DFT results

Crystal & Space group & Case & Functional & Remark & Result & measured \\
\hline
ordered In$_{0.75}$Ga$_{0.25}$P$_{0.75}$Sb$_{0.25}$ & R3m & +3% uniaxial strain along [1-100] & DFT (PBEsol) & - & atomic volume 26.5 Å³ per atom & - \\
Ag$_{2}$BeGeTe$_{3}$Se & P1, #1 & biaxially strained by +1.5% in the (001) plane & DFT (PBEsol) & - & atomic volume 26.6 Å³ per atom & - \\
ordered Sc$_{0.5}$In$_{0.25}$Al$_{0.25}$N & R$\bar{3}$m & +1% uniaxial strain along [0001] & PET-MAD-S 1.6 (machine-learned potential) & - & atomic volume 10.9 Å³ per atom & - \\
intermetallic NbNi$_6$Ga & P4/mmm & - & hybrid DFT (HSE06) & doubtful: it includes the strain energy of another functional's geometry & ΔH$_f$ -0.28 eV/atom & - \\
MgGa$_2$SiAs$_4$ & I$\bar{4}$2m & - & DFT (PBEsol) & - & theoretical direct band gap 0.704 eV & - \\
AgCuMgSiTe4 & I-4 & on the lattice of AgCuCdSiTe4 & hybrid DFT (HSE06) & - & theoretical direct band gap 1.485 eV & - \\
CaPd$_2$SiAs & Fmm2 & - & hybrid DFT (HSE06) & - & density of states within about 0.4 eV of the Fermi energy 0.350 states/eV per atom & - \\
Mg$_5$ZnS$_3$Se$_3$ & R3 & - & DFT (r2SCAN) & - & hole effective mass (harmonic mean over directions) 0.700 m_0 & - \\
MnV$_2$O$_4$ (manganese vanadium oxide) & Fd$\bar{3}$m & on the lattice of ZnV2O4 & DFT (r2SCAN) & doubtful: the run may have ended in a false, metastable or unconverged electronic or spin state; without LO-TO splitting & highest optical phonon frequency at Γ 685 cm^-1 & - \\
CoIn2 & I4/mcm & - & hybrid DFT (HSE06) & doubtful & atomic volume 19.0 Å³ per atom & CoIn2 (Fddd): volume = 18.46 Å³/atom (diffraction) \\
intermetallic Sc$_4$PdNi$_2$Cu & R$\bar{3}$m & - & DFT-LDA & - & density of states within about 0.2 eV of the Fermi energy 0.682 states/eV per atom & - \\
Ti$_2$CO & R3m & - & PET-OMAD-S (machine-learned potential) & - & single-crystal elastic constant C44 117.1 GPa; polycrystalline Poisson's ratio ν (Hill average) 0.240; v$_L$ (polycrystal) 8.956 km s⁻¹; polycrystalline shear wave velocity 5.240 km s⁻¹; Debye temperature (elastic) 809.4 K & - \\
NbNiSi$_2$ (niobium nickel silicide) & P4/nmm & - & HSE12s & doubtful & atomic volume 13.6 Å³ per atom & - \\
Zr$_6$In$_3$CAs$_2$ & Cm & - & DFT (PBEsol) & - & v$_L$ (polycrystal) 4.935 km s⁻¹; polycrystalline shear wave velocity 2.761 km s⁻¹; Debye temperature (elastic) 333.3 K & - \\
NaAgPbSnCl$_6$ & R3 & - & DFT-LDA & doubtful: it includes the strain energy of another functional's geometry & ΔH$_f$ -1.20 eV/atom & - \\
Hf4InGa & C2/m & - & r²SCAN+SOC & - & ΔH$_f$ -0.28 eV/atom & - \\
ordered AgIn$_{0.5}$Ga$_{0.5}$Te$_2$ & I$\bar{4}$2m & - & DFT (r2SCAN) & - & lattice parameter a 6.290 Å; cell length c 13.08 Å; ρ$_{calc}$ 5.847 g/cc; mean nearest-neighbour distance 2.709 Å & - \\
ordered Sr$_2$In$_{0.5}$Ga$_{2.5}$Si & Imm2 & - & r²SCAN+D3(BJ)-ATM & - & density of states within about 0.4 eV of the Fermi energy 0.354 states/eV per atom & - \\
Ra$_2$ZrSnO$_6$ (radium zirconium tin oxide) & Fm$\bar{3}$m & +2% biaxial strain in the (001) plane, other dimensions held & LC-ωPBE & - & theoretical VBM–CBM gap 10.67 eV & - \\
intermetallic Al$_4$Sn & I4/m & - & TPSS & - & ΔH$_f$ 0.12 eV/atom & - \\
LiCdInSe$_3$ (lithium cadmium indium selenide) & Cm & - & DFT (PBEsol) & - & ΔH$_f$ -0.74 eV/atom & - \\
RbTl$_2$NbSe$_4$ (rubidium thallium niobium selenide) & I$\bar{4}$2m & at 2 GPa & DFT (PBEsol) & - & theoretical direct band gap 1.567 eV & - \\
MoSSe & Cm & +2.25% biaxial strain in the (100) plane, other dimensions held & CHGNet 0.3.0+D3(BJ) (machine-learned potential) & without LO-TO splitting & highest optical phonon frequency at Γ 377 cm^-1 & MoSSe (P3m1): highest zone-centre phonon = 442 cm⁻¹ (film, 1 layer, 10 K, Raman) \\
Cu4O3 & I41/amd & - & r²SCAN+D3(BJ)-ATM & - & net magnetization 0.28 μB/atom & - \\